Calculated properties

formula; space group; system; observed; functional; remark; result
LiScO₂ (lithium scandium oxide); P4₁2₁2; -; -; GGA-PBEsol; -; lowest zone-centre optic mode frequency (negative when imaginary) 80.08 cm⁻¹
Si₄TaWZr₂; Pmmm; -; -; LDA; -; DOS near E_F (about ±0.2 eV) 0.573 states/eV per atom
IMnSbSe₂; C2/m; ferromagnetic; IMnSbSe2 (C2/m): a = 13.319, b = 4.036, c = 10.105 Å (153 K, X-ray diffraction, on the paper's own axes); GGA-PBE; -; "cell length a 13.50 Å; b-axis lattice constant 4.061 Å; c-axis length 10.22 Å; D_calc 5.476 g/cm^3; mean nearest-neighbour distance 2.701 Å; interaxial angle β in the conventional cell 91.88 deg"
NiBi (nickel bismuthide); P6₃/mmc; keeping the NiSb lattice; -; LDA; -; magnetic moment per atom 0.0 μB/atom
O₅SbTa; P2/m; -; -; r²SCAN; -; average volume per atom 12 Å^3/atom
Mg₂O₆SiTi; R3; (10-10) plane strained biaxially by +1.6%; -; mBJ; -; CBM effective mass 3.66 m₀
ordered Zr₀.₇₅Ti₀.₂₅O₂; Pm-3m; -; -; HSE06; -; computed bandgap energy 3.2 eV
HfZrN2; P-6m2; -1.5% uniaxial strain along [1-100]; -; GGA-PBEsol; -; average volume per atom 11 Å^3/atom
Cr₂S₃ (dichromium trisulfide); R-3; +2.4% [0001] uniaxial strain; unstrained Cr2S3 (R-3): band gap 0.98 eV (powder, UV-Vis absorption); HSE06; -; computed bandgap energy 1.3 eV
In2SeS; -; sheet, -1.2% biaxial strain in its plane; -; MS2; -; "E_strain 3.080 meV atom⁻¹; avg. in-plane σ_2D (tension > 0) -0.989 N/m"
BaNiO₃Sr; Imm2; -; -; GGA-PBEsol; -; average volume per atom 15 Å^3/atom
Mo2SSe2Te; P21/m; +2.4% biaxial strain in the (001) plane; -; r²SCAN+D3(BJ); -; average volume per atom 22 Å^3/atom
SrGe₂ (strontium digermanide); P-3m1; -; -; r²SCAN; -; E_form -0.6 eV per atom
MgO (magnesium monoxide); P4₂/mnm; +1% [001] uniaxial strain; unstrained MgO (Fm-3m): band gap 7.8 eV (direct); GW (G0W0 from PBEsol); -; computed min. direct gap 5.649 eV
Bi₂O₆RuSc; R3; keeping the Bi₂RuFeO₆ lattice; -; GGA-PBEsol; -; "mean nearest-neighbour distance 2.074 Å; average nearest-neighbor distance at the 6-coordinate Sc site 2.060 Å"
ordered Sn₀.₆₂₅Ge₀.₃₇₅; P-43m; -; -; LDA; -; DOS near E_F (about ±0.2 eV) 0.057 states/eV per atom
tetragonal BaTiO3; P4mm; +1% biaxial strain in the (001) plane; unstrained BaTiO3 (P4mm): volume 12.81 Å³/atom (298 K, diffraction); GGA-PBE; -; average volume per atom 13 Å^3/atom
CuIn2PS2; I-4m2; at 3 GPa; -; GGA-PBEsol; doubtful: the gap is so narrow that the bands may be crossed or inverted; computed min. direct gap 0.020 eV
BaBrK₃Se₂; P4/mmm; -; -; rev-vdW-DF2; -; Debye temperature derived from elastic moduli 186.3 K
Si (elemental silicon); C2/m; -; Si (Fd-3m): volume 20.02 Å³/atom (300 K, diffraction); r²SCAN; -; average volume per atom 21 Å^3/atom
SSeW; Imm2; -; -; GGA-PBE; doubtful: it includes the strain energy of another functional's geometry; E_form -0.7 eV per atom
FeRhPtAl; Pmmm; -; -; LDA; -; "DOS near E_F (about ±0.2 eV) 1.030 states/eV per atom; mean Fermi velocity ⟨v_F⟩ 2.504 10⁵ m/s; spin polarisation in the vicinity of the Fermi level -66.30 %; largest atomic spin magnetic moment 2.895 Bohr magnetons"
Br₈SbV; P2; -; -; PBE+D3(BJ); doubtful: the gap is so narrow that the bands may be inverted; hole eff. mass (directional harmonic avg.) 0.796 m₀
ordered Ga₀.₂Al₀.₈Sb; Cm; (100) plane strained biaxially by -1.2%; -; GGA-PBE; -; average volume per atom 30 Å^3/atom
Ge₃PbSe₄; Pm; -; -; HSE06@PBE; -; computed min. direct gap 1.396 eV
ZrPI; -; sheet, +1% biaxial strain in its plane; -; PET-MAD-S 1.6 (machine-learned potential); without LO-TO splitting; ω_max(Γ) 301 cm⁻¹
MgW; Cmmm; (010) plane strained biaxially by -2%; unstrained MgW (P2/c): volume 32.58 Å³/atom (diffraction); PET-OMat-S (machine-learned potential); -; average volume per atom 17 Å^3/atom
Ga₃InMg₂O₈; R-3m; (0001) plane strained biaxially by +1.6%; -; GGA-PBEsol; -; CBM effective mass 0.26 m₀
AlGa₂Sb₃; P3m1; -; -; r²SCAN; -; average volume per atom 29 Å^3/atom
MoSSe; P3m1; -; -; GFN1-xTB (tight binding); doubtful: it relaxed to a cell whose proportions differ from the given one's by over 8%; computed min. direct gap 0.791 eV
La₂NiO₄; I4/mmm; -; "a = 3.855, c = 12.652 Å (K2MgF4 type); La2NiO4 (Fmmm): density 7.02 g/cm³ (powder, 298 K, from literature cell parameters, X-ray density)"; GGA-PBEsol; -; "D_calc 6.853 g/cm^3; mean nearest-neighbour distance 2.179 Å; cell length a 3.916 Å; c-axis length 12.66 Å; average nearest-neighbor distance at the 4-coordinate Ni site 1.958 Å"
MoN (molybdenum mononitride); P6₃/mmc; +1.6% (10-10) biaxial strain, out-of-plane dimension fixed; -; PET-OMat-S (machine-learned potential); -; "E_strain 13.68 meV atom⁻¹; mean in-plane stress (negative in compression) 13.04 GPa"